Task: estimate the DFT-PBE result for SiO2 [Cc] (remark: without LO-TO splitting).
Answer: highest zone-center phonon 1210 cm-1
Measurements on SiO2 (P42/mnm) find a highest zone-centre phonon of 966.2 cm⁻¹ (Raman).

Task: estimate the DFT-PBEsol result for Pt₂Al [I4/mmm] (remark: without LO-TO splitting).
Answer: highest zone-center phonon 351 cm-1

Q: What does DFT-PBEsol give for CaHgOS [P63mc] (-0.8% biaxial strain in the (0001) plane) (remark: without LO-TO splitting)?
A: The highest zone-center phonon is 516 cm-1.

Q: What does PET-OMAD-S (machine-learned potential) give for ZnIn₂Se₄ (zinc indium selenide) [I4̄] (remark: without LO-TO splitting)?
A: The highest zone-center phonon is 213 cm-1.

Task: estimate the DFT (r2SCAN) result for PdSe [P63/mmc] (remark: without LO-TO splitting).
Answer: highest zone-center phonon 177 cm-1

Task: estimate the rev-vdW-DF2 result for GeSSe [P3m1] (remark: without LO-TO splitting).
Answer: highest zone-center phonon 333 cm-1

Task: estimate the PET-OMAD-S (machine-learned potential) result for InSc₆YN₈ [C2/m] (remark: without LO-TO splitting).
Answer: highest zone-center phonon 636 cm-1

Q: What does DFT-PBE give for Zn₂MgO₃ [P3̄m1] (remark: without LO-TO splitting)?
A: The highest zone-center phonon is 542 cm-1.

Q: What does PBE+D3(BJ) give for MoTaN₂Br₂ [P6̄m2] (remark: without LO-TO splitting)?
A: The highest zone-center phonon is 607 cm-1.

Q: What does DFT-PBEsol give for WC-type molybdenum mononitride (-2% uniaxial deformation along [11̄00]) (remark: without LO-TO splitting)?
A: The highest zone-center phonon is 520 cm-1.

Q: What does PET-MAD-S 1.6 (machine-learned potential) give for TiZrN₂ [P6̄m2] ((0001) in-plane biaxial strain of -0.75%) (remark: without LO-TO splitting)?
A: The highest zone-center phonon is 683 cm-1.

Q: What does DFT-PBEsol give for Li₆S₂HI [C2] (remark: without LO-TO splitting)?
A: The highest zone-center phonon is 1038 cm-1.

Q: What does DFT-PBE give for tetragonal barium titanate (+1.2% uniaxial deformation along [001]) (remark: without LO-TO splitting)?
A: The highest zone-center phonon is 588 cm-1.
In experiments on unstrained BaTiO3 (P4mm), the highest zone-centre phonon is 515 cm⁻¹ (single crystal, Raman).

Task: estimate the MACE-MPA-0 (machine-learned potential) result for InBP2 [P3m1] (remark: without LO-TO splitting).
Answer: highest zone-center phonon 584 cm-1

Q: What does PET-OMAD-S (machine-learned potential) give for CdHf₂ [I4/mmm] (remark: without LO-TO splitting)?
A: The highest zone-center phonon is 141 cm-1.

Task: estimate the RPBE result for AlGaInP₃ [P3m1] (-2.25% uniaxial deformation along [11̄00]) (remark: without LO-TO splitting).
Answer: highest zone-center phonon 424 cm-1